Computed values

With PBEsol, we obtain for Er5Sc11O24 [No. 2] a low-frequency dielectric constant of 17.
With r²SCAN, we obtain for Mn2AuH [I-4m2] a maximum local magnetic moment of 3.22 μB, a magnetisation μ0M of 0.00 T, a magnitude of the spin polarisation of the Fermi-level density of states of 0.0 % and an energy of the lowest non-ferromagnetic order relative to the ferromagnetic state of -30 meV per magnetic atom.
With HSE06, we obtain for Ga4SnS4 [Pa-3] a theoretical minimum vertical gap between the valence and conduction bands of 2.84 eV.
Experimentally, Al2Se3 (Cc) has a band gap of 3.1 eV. With HSE06+D3, we obtain for aluminum selenide [No. 9] a theoretical energy gap of 3.0 eV.
Calculations on RbAu3Te2 [No. 164] with r²SCAN yield an E_form of -0.4 eV/atom.
As measured, AgNO3 (Pbca) has a volume of 12.97 Å³/atom (diffraction). With r²SCAN+rVV10, we obtain for silver nitrate [No. 161] a V/N of 12 Å3/atom.
With the learned potential PET-MAD, at its own relaxed structure and not DFT's, we obtain for Th3Be2P3H [No. 189] a mean atomic volume of the MLFF-optimized structure of 18.03 Å3/atom, a formation energy from a machine learning potential at its own optimized geometries of -1.091 eV/atom and a ΔE_MLIP vs. competing phases (all phases MLIP-relaxed) of 99 meV atom⁻¹.
Calculations on Li7Pt4Bi4 [No. 215] with r²SCAN+rVV10 yield a V/N of 18 Å3/atom.
With r²SCAN+D4, we obtain for GaGe3Te [R-3m] an E_form of -0.2 eV/atom.
With r²SCAN, we obtain for Co3Si [No. 225] a V/N of 11 Å3/atom.
Calculations on Na2SnSb2 [No. 122] with HSE06 yield a theoretical energy gap of 1.2 eV.
With phonons alone in PBEsol, at 300 K, we obtain for MgHf [No. 129] a 300 K mean free path of conduction electrons of 13.2 nm.
Calculations on TbPo [No. 225] with r²SCAN (remark: 4f moments left out) yield a net spin moment of 0.0 μB/atom.
Calculations on PtZrSe4 [No. 13] with r²SCAN+rVV10 yield a lowest optical phonon frequency ω_opt(Γ) of -37 1/cm and a top of the phonon spectrum at Γ with the LO–TO correction applied of 257 1/cm.
With r²SCAN, we obtain for KTh2V3O12 [No. 15] a crystal density of 5.86 g/cm3, a ΔE vs. competing phases of 10 meV atom⁻¹ and a cohesive energy per atom of 6.49 eV/atom.
With r²SCAN+rVV10, we obtain for potassium tribromide [No. 166] a bulk modulus K of 16 GPa.